| formula | space group | case | functional | result | experiment |
|---|---|---|---|---|---|
| trigonal Zn₆S₅Se | P3m1, No. 156 | - | DFT-LDA | cell volume per atom 19.0 Å³/atom | - |
| trigonal ZnHgSe₂ | P3m1, No. 156 | - | GGA-PBEsol | cell parameter a 4.139 angstrom; unit cell dimension c 6.871 angstrom; theoretical density 6.905 g cm⁻³; mean nearest-neighbor separation 2.499 angstrom | - |
| tetragonal Ge₂CO₂ | I4̄m2, No. 119 | +1% biaxial strain in the (001) plane | GW (G0W0 from PBE) | calculated E_gap 2.72 eV | - |
| NdNi4Tl2In2 | P63/mmc | - | GGA-PBE | formation energy from the elements -0.09 eV atom⁻¹ | - |
| trigonal SnSSe | P3m1, No. 156 | P3m1 order with 10% unlike pairs | GLLB-SC | calculated E_gap 1.30 eV | SnSSe (alloy, P-3m1): band gap 1.59 eV (nanostructure, diffuse reflectance) |
| rhombohedral GeZr₃O₈ | R3̄m, No. 166 | - | SevenNet-0 (machine-learned potential) | formation energy from the elements -2.73 eV atom⁻¹ | - |
| cubic CsCl | Fm3̄m, No. 225 | on the lattice of RbCl | GLLB-SC | calculated E_gap 8.57 eV | unstrained CsCl (Pm-3m): band gap 8.4 eV (approximate, exciton absorption not clearly separated, optical absorption) |
| cubic Ni | Fm3̄m, No. 225 | - | EAM (force field) | longitudinal sound speed in the polycrystalline material 5.729 km/s; v_t (polycrystal) 3.092 km/s; Debye temperature (elastic) 463.4 K | longitudinal speed of sound 6.04 km/s (298 K), transverse speed of sound 2.96 km/s (polycrystal, 293 K), Debye temperature 440 K (calorimetric, fit at T near theta/2) |